AgAlS2 (P3m1), [0001] axis strained uniaxially by +1.5% by HSE06@PBE → calculated band gap 2.76 eV; vs measured: unstrained AgAlS2 (I-42d): band gap 3.13 eV (single crystal, room-temperature gap)
InAuAgSn (P3m1), constrained to the InAuPdSn lattice by DFT-PBEsol → resistivity times mean free path, ρλ (in the basal plane) 10.22 10⁻¹⁶ Ω m², resistivity times mean free path, ρλ (along c) 14.41 10⁻¹⁶ Ω m²
K2S (Fm-3m) by DFT (LDA) → calculated band gap 2.31 eV
B2 YMg (Pm-3m) by PET-OMAD-S (machine-learned potential) → volume 26.5 Å³/atom; vs measured: volume 27.20 Å³/atom (diffraction)
perovskite KMgH3 by DFT-PBE → calculated band gap 2.61 eV
NiAg3 (P-6m2) by DFT-PBE (remark: doubtful) → largest spin moment on one atom 0.029 μB
GeSiC2 (R3m), (0001) biaxial strain, ε = +1.6% by DFT-PBE → mean electron mass 0.33 m_e
SiC (P3m1), +1% uniaxial strain along [1-100] by GLLB-SC → calculated smallest direct gap 2.780 eV; vs measured: unstrained SiC (3C, F-43m): smallest direct gap 6.0 eV (298 K)